| Formula | Space group | Case | Method | Remark | Result | experiment |
|---|---|---|---|---|---|---|
| CrBr2 | C2/m | at 3 GPa | rVV10 | not the ground state | lattice constant a 6.907 Å; lattice constant b 3.627 Å; unit-cell parameter c 5.850 Å; mass density 4.814 g/cm^3; mean nearest-neighbour distance 2.541 Å; d_min(Cr–any atom) 2.541 Å | CrBr2 (C2/m): a = 7.114, b = 3.649, c = 6.217 Å (on the paper's own axes); CrBr2 (monoclinic, C2/m) at ambient pressure: density = 4.236 g/cm³ (298 K) |
| ordered Cd0.5Hg0.5Se0.5Te0.5 | No. 25 | - | DFT-LDA | doubtful | modulus of rigidity (Hill average) 14.21 GPa; E_VRH 38.99 GPa; isotropic Poisson ratio (VRH) 0.371; aggregate compressional wave velocity V_P 3.147 km s⁻¹; shear sound speed (polycrystalline) 1.423 km s⁻¹; elastic-constant Debye temperature T_D 152.5 K | - |
| hexagonal hafnium diboride | - | - | r²SCAN | - | minimum optical phonon frequency ω_min at the Γ point (imaginary modes negative) 448.1 cm⁻¹ | - |
| L11 NiCu | - | - | WC | - | volume 11 Å^3/atom | - |
| CdSnMgO3 | Pmm2 | at 12 GPa | GGA-PBEsol | - | lattice constant a 3.131 Å; lattice constant b 14.53 Å; unit-cell parameter c 3.168 Å; mass density 6.991 g/cm^3; mean nearest-neighbour distance 2.095 Å | - |
| fcc palladium | - | - | WC | - | N(E) within ~0.2 eV of E_F 2.266 states/eV per atom; mean Fermi speed 2.761 10⁵ m/s; orientationally averaged unscreened plasma frequency 7.026 eV; direction-averaged resistivity scaling figure of merit (ρ_0λ) 4.310 10⁻¹⁶ Ω m² | plasma energy = 5.67 eV (from infrared Drude fit, optical) |
| boron nitride | No. 42 | under uniaxial strain of +2.4% in the [100] direction | HSE | - | calculated VBM–CBM gap 4.7 eV | unstrained BN (hexagonal, P63/mmc): band gap = 6.0 eV |
| Cu3Au-type TiPt3 | - | -2.4% (001) biaxial strain | r²SCAN | - | N(E) within ~0.2 eV of E_F 0.359 states/eV per atom; mean Fermi speed 3.116 10⁵ m/s; energy difference ΔE with respect to the unstrained lattice 22.32 meV per atom; avg. in-plane stress (+ = tension) -10.28 GPa | - |
| TiSi4C5 | No. 119 | - | r²SCAN | - | hole effective mass m_h* harmonically averaged over directions 0.603 m₀ | - |
| CoNi4Si10 | No. 71 | - | GFN1-xTB (tight binding) | - | minimum optical phonon frequency ω_min at the Γ point (imaginary modes negative) -95.83 cm⁻¹ | - |
| ordered Sc0.2Ga0.4Al0.4N | No. 2 | - | GGA-PBEsol | doubtful: it includes the strain energy of another functional's geometry | ΔE_f -1.0 eV atom⁻¹ | - |
| fluorite-type silica | - | - | RPBE | doubtful: it includes the strain energy of another functional's geometry | structural energy difference relative to the P3121 form 1371 meV per atom | - |
| SrReSbBi | I4/mmm | - | MACE-MPA-0 (machine-learned potential) | doubtful: it relaxed to a cell whose proportions differ from the given one's by over 8% | minimum optical phonon frequency ω_min at the Γ point (imaginary modes negative) -100.5 cm⁻¹ | - |
| Sr2MnCoO6 | P4/mmm | - | GGA-PBEsol | - | N(E) within ~0.2 eV of E_F 0.591 states/eV per atom; spin polarisation near the Fermi level 13.52 %; maximum spin magnetic moment on a single atom 2.435 μ_B | - |
| TaTi3Si4 | No. 47 | - | DFT-LDA | - | ΔE_f -0.5 eV atom⁻¹ | - |
| MoMnNi2 | No. 47 | - | GGA-PBEsol | not the ground state | volume 12 Å^3/atom | - |
| Au2Cu2In3Sn | No. 25 | +1% (001) biaxial strain | SevenNet-0 (machine-learned potential) | - | volume 20 Å^3/atom | - |
| Al3As2Sb | No. 44 | under uniaxial strain of +2.4% in the [100] direction, other dimensions fixed | PET-MAD-S 1.6+D3(BJ) (machine-learned potential) | - | minimum optical phonon frequency ω_min at the Γ point (imaginary modes negative) 78.75 cm⁻¹ | - |
| Zr2Mo5CrN8 | No. 10 | at a pressure of 9 GPa | WC | - | calculated VBM–CBM gap 0.0 eV | - |
| ordered Ta0.25Nb0.75N | No. 25 | - | DFT-LDA | - | calculated VBM–CBM gap 0.4 eV | - |
| delta-WN | P-6m2 | - | GGA-PBEsol | without LO-TO splitting | highest Γ-point phonon frequency 481 cm⁻¹ | - |
| Zn3S2Te | I-4m2 | -4.5% biaxial strain in the (001) plane, other dimensions held | SevenNet-0 (machine-learned potential) | without LO-TO splitting | highest Γ-point phonon frequency 303 cm⁻¹ | - |
| ordered AlP0.5As0.5 | No. 115 | +3.6% shear, axes [100] and [001] | PBE0 | - | calculated VBM–CBM gap 2.5 eV | - |
| TiPtSi | No. 216 | -1.6% (001) biaxial strain | SevenNet-0 (machine-learned potential) | - | volume 17 Å^3/atom | - |